PBEsol gives Ga₂CuSiN₄ [P6̄m2] (biaxial ε_∥ = +2.25%, (0001) plane) a density of states within about 0.2 eV of the Fermi energy of 0.197 states/eV per atom, a strain energy E_s of 15.21 meV/atom and a ⟨σ_∥⟩ (tension positive) of 10.12 GPa. PBE predicts that L12 NbCo3 [Pm-3m] (-2% biaxial strain in the (001) plane) has a V/N of 11.7 Å3/atom. PBEsol gives Zr₆CP₅ [C2/m] an E_form of -1.32 eV per atom. PBE gives ordered Ga₀.₆Al₀.₄P [I4̄m2] (lattice fixed to that of Ga₃Al₂As₅) an average nearest-neighbor distance of 2.485 angstrom and an avg. NN distance at the P site (4 neighbors) of 2.487 angstrom. PBE gives a free-standing 2D crystal of C (uniaxially strained in-plane by +0.5%, normal to a shortest lattice vector) a minimum optical phonon frequency ω_min at the Γ point (imaginary modes negative) of 874.7 cm^-1. MACE-MPA-0 (machine-learned potential) predicts that PbNa [P4/mmm] has a bulk elastic modulus of 24 GPa. PBEsol gives ZrVF6 [I4/mmm] a lattice parameter a of 5.712 angstrom, a lattice parameter c of 8.073 angstrom, a crystallographic density D_x of 3.230 g/cm³ and an average nearest-neighbor distance of 2.018 angstrom. Stillinger-Weber (force field) gives Zn₆CdSe₃Te₄ [R3m] (biaxial ε_∥ = +1%, (0001) plane) a V/N of 26.8 Å3/atom. PBEsol predicts that a free-standing 2D crystal of VBiBr₆ has an IP of 5.52 eV. MACE-MPA-0+D3(BJ) (machine-learned potential) predicts that Zn₄Mg₂SSe₅ [P3m1] (biaxial ε_∥ = +0.8%, (0001) plane) has a V/N of 23.6 Å3/atom. PBE+D3(BJ) predicts that SnCu₂MgS₄ [I4̄] (under uniaxial strain of +1.5% in the [001] direction) has a calculated bandgap energy of 0.54 eV. Experimentally, SnCu2MgS4 (I-4) has a band gap of 1.55 eV (film, optical absorption). PBEsol+D3(BJ) gives wurtzite GaN (biaxial ε_∥ = +1%, (0001) plane) a V/N of 11.5 Å3/atom. In experiments on unstrained GaN (P63mc), the volume is 11.52 Å³/atom (diffraction). RPBE gives Ti₂ZrN₂O [I4mm] (biaxial ε_∥ = +0.5%, (100) plane) a calculated bandgap energy of 0.00 eV. r2SCAN predicts that Cd₃SSeTe [P3m1] has an E_form of -0.55 eV per atom. PBEsol gives ordered Cd₀.₅Zn₀.₅Te [P3m1] (under 3 GPa) a ΔV/V of -5.699 %. PBEsol predicts that FeZnTe₂ [Pmmm] has a density of states within about 0.4 eV of the Fermi energy of 0.912 states/eV per atom and a maximum site-projected spin moment of 2.855 μB. PBE predicts that In₂Ni₉La [P4/mbm] has a maximum site-projected spin moment of 0.230 μB. WC gives ZnMg₆Se₇ [R3̄m] a directionally averaged hole effective mass (harmonic mean) of 0.683 m_e. PBEsol gives In2GeSiO7 [Cm] (-1% biaxial strain in the (001) plane) a longest Si–neighbour distance in the first coordination sphere of 1.657 angstrom and an out-of-plane strain normal to (001) of 1.014 %. HSE06@PBE gives hexagonal GaP (under uniaxial strain of +1% in the [112̄0] direction) a calculated lowest direct band-gap energy E_dir of 2.049 eV. In the lab, GaP (P63mc) shows a band gap of 2.19 eV (nanostructure, film, 10 K, photoluminescence excitation). PET-OMAD-S (machine-learned potential) predicts that TiHf₂N₃ [C2/m] (under uniaxial strain of -1% in the [001] direction) has a strain energy E_s of 1.139 meV/atom and a uniaxial stress (tension positive) of -3.457 GPa. r2SCAN+SOC gives a free-standing 2D crystal of ordered TiS₁.₅Se₀.₅ (lattice fixed to that of Hf₂S₃Se) (remark: doubtful: the cells may differ in a second way, such as a distortion that only some of them made, so their differences needn't come from the stated change) an IP of 6.34 eV. PBE gives ordered Sr₀.₅Ca₀.₅Zr₀.₅Ti₀.₅O₃ [P4/n] (under uniaxial strain of +1.2% in the [110] direction) a V/N of 12.9 Å3/atom. PBEsol gives matlockite-type BaFBr (under uniaxial strain of -1.2% in the [110] direction) a lattice parameter a of 4.429 angstrom, a lattice parameter c of 7.436 angstrom, a crystallographic density D_x of 5.378 g/cm³, an average nearest-neighbor distance of 2.869 angstrom, a shortest center-to-vertex distance in the F coordination polyhedron of 2.637 angstrom and a longest F–neighbour distance in the first coordination sphere of 2.637 angstrom. Experiment gives unstrained BaFBr (tetragonal, P4/nmm) a density of 4.96 g/cm³. Experiment gives unstrained BaFBr (PbFCl type, P4/nmm) a = 4.503, c = 7.435 Å.